{"formula": "TiTaRuAl", "sg": "P4mm", "xc": "PET-MAD-S 1.6 (machine-learned potential)", "lowest optical phonon at the zone centre (negative if imaginary) [cm⁻¹]": 110.4}
{"formula": "hcp Cd", "case": "ε_biax = +1.5% in the (101̄0) plane", "xc": "DFT-PBEsol", "remark": "doubtful", "density of states within about 0.2 eV of the Fermi level [states/eV per atom]": 0.243, "energy relative to the unstrained cell [meV/atom]": 3.464}
{"formula": "lithium beryllium antimonide LiBeSb", "sg": "P4/nmm, No. 129", "xc": "DFT-PBEsol", "bulk modulus [GPa]": 44}
{"formula": "ordered LiZnAs₀.₅P₀.₅", "sg": "P4̄m2, No. 115", "xc": "DFT (LDA)", "volume [Å³/atom]": 15.5}
{"formula": "epsilon-TiH₂", "sg": "I4/mmm, No. 139", "xc": "DFT-PBEsol", "volume [Å³/atom]": 7.0, "expt.": "volume = 7.25 Å³/atom (diffraction)"}
{"formula": "Ti-Fe-Re compound Ti₄Fe₃Re", "sg": "Im3̄m, No. 229", "xc": "DFT-PBEsol", "energy of formation [eV/atom]": -0.43}
{"formula": "indium aluminum nitride In₂AlN₃", "sg": "P3̄m1, No. 164", "case": "-2.4% [0001] uniaxial strain", "xc": "PBEsol on HSE06 bands+SOC", "electron mobility at 300 K (mean over directions) [cm²/(V s)]": 1314, "electron mobility at 300 K (along the stress) [cm²/(V s)]": 1373, "electron mobility at 300 K (across the stress, on average) [cm²/(V s)]": 1284, "hole mobility at 300 K (mean over directions) [cm²/(V s)]": 74.81, "hole mobility at 300 K (along the stress) [cm²/(V s)]": 111.3, "hole mobility at 300 K (across the stress, on average) [cm²/(V s)]": 56.55}
{"formula": "zirconium molybdenum nitride ZrMoN", "sg": "P3m1, No. 156", "xc": "DFT-r2SCAN", "resistivity times mean free path, ρλ (mean over directions) [10⁻¹⁶ Ω m²]": 14.49, "resistivity times mean free path, ρλ (in the basal plane) [10⁻¹⁶ Ω m²]": 14.53, "resistivity times mean free path, ρλ (along c) [10⁻¹⁶ Ω m²]": 14.41, "Poisson's ratio (Hill average)": 0.281, "longitudinal speed of sound in a polycrystal [km/s]": 6.856, "transverse speed of sound in a polycrystal [km/s]": 3.782}
{"formula": "Ca₃NSb", "sg": "Pm3̄m, No. 221", "xc": "DFT-PBEsol", "lattice constant a [Å]": 4.803, "density [g/cm³]": 3.836, "mean distance to the nearest neighbour [Å]": 2.601, "shortest distance from Ca to its first shell of neighbours [Å]": 2.402, "longest distance from Ca to its first shell of neighbours [Å]": 2.402, "expt.": "a = 4.854 Å (cubic antiperovskite)"}
{"formula": "WMoCGe", "sg": "P3m1", "xc": "DFT-PBEsol", "phonon-limited resistivity at 300 K [μΩ cm]": 21.3}
{"formula": "LaOCl", "sg": "P4/nmm, No. 129", "case": "under 3 GPa", "xc": "PBEsol+D3", "remark": "doubtful", "hole mass (harmonic mean over directions) [m_e]": 1.411}
{"formula": "fcc Cu", "case": "+2% [111] uniaxial strain", "xc": "DFT-PBE", "density of states within about 0.2 eV of the Fermi level [states/eV per atom]": 0.294, "mean Fermi velocity [10⁵ m/s]": 11.24, "Drude plasma energy (mean over directions) [eV]": 9.050, "Drude plasma energy (in the basal plane) [eV]": 9.064, "Drude plasma energy (along c) [eV]": 9.022, "resistivity times mean free path, ρλ (mean over directions) [10⁻¹⁶ Ω m²]": 6.801, "expt.": "unstrained Cu (Fm-3m): plasma energy = 8.4 eV (300 K, infrared Drude fit), plasma energy = 8.8 eV (Drude fit to optical data), plasma energy = 8.8 eV (by fitting optical data)"}
{"formula": "HT-LiCoO₂", "case": "under 5 GPa", "xc": "DFT-PBEsol", "mean electron mass [m_e]": 1.56}
{"formula": "strontium magnesium antimonide SrMg₂Sb₂", "sg": "P3̄m1, No. 164", "case": "in the SrMg₂Bi₂ lattice", "xc": "DFT-PBEsol", "remark": "without LO-TO splitting", "top optical phonon [cm-1]": 227}
{"formula": "rock-salt RbH", "sg": "Fm-3m", "xc": "DFT-PBE", "elastic constant C44 [GPa]": 7.94, "Poisson's ratio (Hill average)": 0.200, "longitudinal speed of sound in a polycrystal [km/s]": 2.964, "transverse speed of sound in a polycrystal [km/s]": 1.815, "elastic Debye temperature [K]": 197.2}
{"formula": "rock salt ScN", "sg": "Fm3̄m, No. 225", "case": "under 3 GPa", "xc": "PET-OMAD-S (machine-learned potential)", "remark": "without LO-TO splitting", "top optical phonon [cm-1]": 350, "expt.": "ScN (Fm-3m): highest zone-centre phonon = 340.7 cm⁻¹ (film, spectroscopic ellipsometry)"}
{"formula": "K", "sg": "Im3̄m, No. 229", "xc": "DFT-PBE", "computed band gap [eV]": 0.00, "expt.": "band gap = 0 eV (bcc, a metal, no gap)"}
{"formula": "2H-Si", "case": "under 2 GPa", "xc": "DFT-PBEsol", "volume [Å³/atom]": 19.6, "expt.": "Si (Fd-3m) at ambient pressure: volume = 20.02 Å³/atom (diffraction)"}
{"formula": "α-B₆O", "case": "ε_biax = -3% in the (0001) plane", "xc": "DFT-PBEsol", "remark": "without LO-TO splitting", "top optical phonon [cm-1]": 1212}
{"formula": "B1 LiBr", "xc": "HSE06@PBE", "computed smallest direct gap [eV]": 6.293, "expt.": "band gap = 7.9 eV"}
{"formula": "sodium magnesium arsenide NaMgAs", "sg": "P4/nmm, No. 129", "case": "ε_biax = +1% in the (001) plane", "xc": "DFT-PBEsol", "strain normal to the (001) plane [%]": -0.617}
{"formula": "sphalerite-type CdTe", "case": "ε_biax = +2% in the (001) plane", "xc": "PBEsol on HSE06 bands+SOC", "electron mobility at 300 K (mean over directions) [cm²/(V s)]": 1291, "electron mobility at 300 K (in the strained plane, on average) [cm²/(V s)]": 1285, "electron mobility at 300 K (normal to the strained plane) [cm²/(V s)]": 1303, "hole mobility at 300 K (mean over directions) [cm²/(V s)]": 139.0, "hole mobility at 300 K (in the strained plane, on average) [cm²/(V s)]": 115.4, "hole mobility at 300 K (normal to the strained plane) [cm²/(V s)]": 186.3, "expt.": "CdTe (F-43m): electron mobility = 1050 cm²/(V s) (300 K, undoped); unstrained CdTe (F-43m): hole mobility = 100 cm²/(V s) (maximum value)"}
{"formula": "rhombohedral perovskite KNbO₃", "case": "ε_biax = -2.25% in the (0001) plane", "xc": "LAK", "remark": "doubtful", "hole mass (harmonic mean over directions) [m_e]": 1.534}
{"formula": "NaPF₆", "sg": "Fm3̄m, No. 225", "case": "under biaxial strain of +4.5% in the (001) plane, other dimensions fixed", "xc": "DFT-r2SCAN", "computed smallest direct gap [eV]": 8.104}